Simulation summary

Task: estimate the PBEsol result for ordered PbHf0.5Ti0.5O3 (space group Amm2, no. 38).
Answer: formation energy -2.53 eV/atom

Q: What does PBE give for MoTiHf2N4 (space group R3m, no. 160) (under biaxial strain of +1.5% in the (11-20) plane)?
A: The volume is 11.0 Å³/atom.

Q: What does PET-OMat-S (machine-learned potential) give for Zr3Mo2N5 (space group R-3m)?
A: The volume is 11.3 Å³/atom.

Task: estimate the r²SCAN result for PtMoS4 (space group P-6m2) (remark: doubtful: it includes the strain energy of another functional's geometry).
Answer: formation energy -0.34 eV/atom

Task: estimate the PBEsol result for PtMg2 (space group P6222, no. 180) (under biaxial strain of +2% in the (10-10) plane).
Answer: density of states within about 0.4 eV of the Fermi level 0.361 states/eV per atom, energy relative to the unstrained cell 7.043 meV/atom and mean in-plane stress, positive in tension 2.994 GPa

Task: estimate the PBE result for VNb2TaO10 (space group Pm, no. 6) (uniaxial [010] strain of -2.4%).
Answer: energy relative to the unstrained cell 5.361 meV/atom and uniaxial stress, positive in tension -4.996 GPa

Q: What does PBEsol give for ordered Sn0.75Ge0.25O2 (space group Pmm2, no. 25)?
A: The theoretical band gap is 0.48 eV.

Task: estimate the optB88-vdW result for Al2Ru (space group I4/mmm, no. 139) (under biaxial strain of +0.5% in the (001) plane).
Answer: theoretical band gap 0.00 eV
Experiment gives unstrained Al2Ru (Fddd) a band gap of 0.3 eV (polycrystal, 95% dense, Arrhenius fit of resistivity above 500 K).